Cu6Pd2BiSb (copper palladium bismuth antimonide) in P-6m2 | WC | calculated band gap E_g 0.00 eV
Mn2FePd6 in Fmmm, +3% shear strain between [100] and [010] | MACE-MPA-0 (machine-learned potential) (remark: not the ground state) | E_strain 3.553 meV per atom | τ_shear 2.520 GPa
PtTe in P63/mmc | rSCAN | average volume per atom 21.9 Å³ per atom; vs observed: volume 19.93 Å³/atom (diffraction)
D022 VAl3 in I4/mmm, -1% biaxial strain in the (110) plane | DFT-HSE06 | calculated band gap E_g 0.00 eV
ordered Mg0.75Cd0.25O in R-3m | DFT-r2SCAN | average volume per atom 10.2 Å³ per atom
GdVO4 in I41/amd | DFT-PBEsol | average volume per atom 13.6 Å³ per atom; vs observed: volume 13.63 Å³/atom (diffraction)
Ir-Co-Ni compound IrCo4Ni2 in R3m, under biaxial strain of -3% in the (0001) plane | BEEF-vdW | DOS near E_F (about ±0.2 eV) 1.109 states/eV per atom | spin polarization ratio near the Fermi energy -51.90 % | largest atomic spin magnetic moment 1.705 Bohr magnetons
Hf3Zr3CoBi2 in P-62m | DFT-r2SCAN | ΔH_f -0.39 eV atom⁻¹
Na2CoNiO4 (sodium cobalt nickel oxide) in C2/m | MACE-MPA-0 (machine-learned potential) | average volume per atom 10.2 Å³ per atom
W-Ru-Co compound W2RuCo in P4/mmm | r2SCAN-L | average volume per atom 14.0 Å³ per atom
4H-zinc sulfide | DFT-HSE06 | calculated smallest direct gap 3.324 eV; vs observed: band gap 3.85 eV (4H)
Pt3C (platinum carbide) in P6322 | DFT-PBEsol | calculated band gap E_g 0.00 eV
Mo4Rh8Co3Ni in Cm, +2% biaxial strain in the (010) plane, other dimensions held | DFT-r2SCAN (remark: doubtful) | E_strain 19.35 meV per atom | average in-plane stress (tensile positive) 10.92 GPa
sulfur (S) in P3221, at 0.5 GPa | rev-vdW-DF2 | calculated band gap E_g 1.75 eV; vs observed: S (orthorhombic, Fddd) at ambient pressure: band gap 2.6 eV
Fe4CoPt3 in P4/mmm | EAM (force field) | average volume per atom 12.4 Å³ per atom
Y-Re-Fe compound YReFe4 in F-43m | DFT-r2SCAN | magnetic moment per atom 1.71 Bohr magnetons per atom
MgBaNH in P63mc | DFT-r2SCAN | photon energy at which the absorption coefficient reaches 10 μm⁻¹ 2.464 eV | reflectivity R(λ = 589 nm) 22.94 % | refractive index at 589 nm 2.839 | k (589 nm) 0.001 | refractive index at 193 nm 1.931 | k (193 nm) 1.017
HfAu2 in I4/mmm | DFT-PBEsol (remark: without LO-TO splitting) | maximum zone-center phonon frequency (no LO-TO splitting) 148 cm^-1
AuGaSnSe4 (gold gallium tin selenide) in I-4 | DFT-HSE06 | calculated smallest direct gap 1.365 eV | direction-averaged hole mass m_h (harmonic mean) 0.325 m_e
A15 PtV3 in Pm-3n, under biaxial strain of +1% in the (001) plane | DFT-r2SCAN | DOS near E_F (about ±0.2 eV) 1.385 states/eV per atom | E_strain 3.901 meV per atom | average in-plane stress (tensile positive) 4.653 GPa
Fe-Co-Ni compound Fe9Co2Ni in P4/mmm | DFT-r2SCAN | bulk elastic modulus 186 GPa
ordered Ti2In0.5Ga0.5C in R-3m | DFT-PBEsol | lowest zone-center optical phonon frequency (negative if imaginary) 79.49 cm^-1
tantalum pentoxide (Ta2O5) in C2/m, uniaxial [001] strain of +0.8% | DFT-HSE06 | conduction-band effective mass 0.72 m_e
Zn3Pb2STe4 in R3m | DFT-r2SCAN | average volume per atom 32.5 Å³ per atom